We ran r²SCAN on Heusler Co2FeGa and found that its ΔH_f is -0.25 eV per atom. As measured, it has a formation enthalpy of -103.2 kJ/mol (powder, 298 K, high-temperature direct synthesis calorimetry).
We ran r²SCAN on Y2CoGe6 (space group Amm2) and found that its ΔH_f is -0.47 eV per atom.
When BiOF (space group I4/m) is calculated with HSE, the ΔH_f is -1.72 eV per atom.
We ran r²SCAN on Mn2Ni4GaGe (space group P4/mmm) and found that its ΔH_f is -0.34 eV per atom.
When Cs2CaMgCl6 (space group Fm-3m) is calculated with r²SCAN+rVV10, the ΔH_f is -2.52 eV per atom.
When Zr2Ni3Si4 (space group Cmce) is calculated with r²SCAN, the ΔH_f is -0.81 eV per atom.
We ran GGA-PBE on KInSnS4 (space group P2/m) and found that its ΔH_f is -0.73 eV per atom.
We ran r²SCAN+rVV10 on C6P2O5 (space group C2) and found that its ΔH_f is -1.09 eV per atom.
We ran optB86b-vdW on PbO (space group R3) and found that its ΔH_f is -1.17 eV per atom. When PbO (red, P4/nmm) is measured, the formation enthalpy is -218.99 kJ/mol (298 K).
We ran r²SCAN on Pd3Bi2 (space group Pmmn) and found that its ΔH_f is -0.25 eV per atom.
We ran r²SCAN+rVV10 on Ag2BaGeSe4 (space group I222) and found that its ΔH_f is -0.84 eV per atom.
We ran GGA-PBE on Cs5GdO4 (space group P42/n) and found that its ΔH_f is -1.57 eV per atom.
When RbCu2TaTe4 (space group Ama2) is calculated with r²SCAN+rVV10, the ΔH_f is -0.53 eV per atom.
We ran r²SCAN+U on CsMnF3 (space group P63/mmc) and found that its ΔH_f is -2.95 eV per atom.
When SrPdIn4 (space group Cmcm) is calculated with r²SCAN, the ΔH_f is -0.55 eV per atom.
We ran HSEsol on Li4AgI5 (space group I4/m) and found that its ΔH_f is -1.14 eV per atom.
We ran r²SCAN on Mn3Ni2Al (space group P4/mmm) and found that its ΔH_f is -0.27 eV per atom.
When BaHg2Sn2 (space group P63/mmc) is calculated with r²SCAN, the ΔH_f is -0.39 eV per atom.
We ran r²SCAN+D4 on Ra2P2PoS5 (space group P-1) and found that its ΔH_f is -1.21 eV per atom.
We ran r²SCAN on Ni4Be4P (space group P63/mmc) and found that its ΔH_f is -0.33 eV per atom.
We ran GGA-PBE on CuFeS2 (space group I-42d) and found that its ΔH_f is -0.38 eV per atom. As measured, it has a formation enthalpy of -181 kJ/mol (tetragonal).
We ran r²SCAN on MgZr2 (space group I4/mmm) and found that its ΔH_f is 0.00 eV per atom.
When NaCdIr2O6 (space group C2/m) is calculated with r²SCAN, the ΔH_f is -0.97 eV per atom.
When LaCuZn3 (space group Cmcm) is calculated with r²SCAN, the ΔH_f is -0.30 eV per atom.
When TaH2 (space group Fm-3m) is calculated with r²SCAN, the ΔH_f is -0.11 eV per atom.
We ran r²SCAN on Li5Ni2NbO8 (space group P2/c) and found that its ΔH_f is -2.07 eV per atom.
When CuNi4O5 (space group I4/m) is calculated with r²SCAN+U, the ΔH_f is -1.10 eV per atom.
We ran r²SCAN on SrLa2O4 (space group R-3m) and found that its ΔH_f is -3.46 eV per atom.
We ran r²SCAN on Nb3WB2C3 (space group R3m) and found that its ΔH_f is -0.52 eV per atom.
We ran r²SCAN+rVV10 on AgErSe2 (space group R-3m) and found that its ΔH_f is -1.38 eV per atom.
When Na5Au3O2 (space group P4/mmm) is calculated with r²SCAN, the ΔH_f is -0.82 eV per atom.
We ran GGA-PBE on LaRh (space group Cmcm) and found that its ΔH_f is -0.71 eV per atom. Experimentally, it has a formation enthalpy of -113 kJ/mol (298 K, high temperature calorimetry).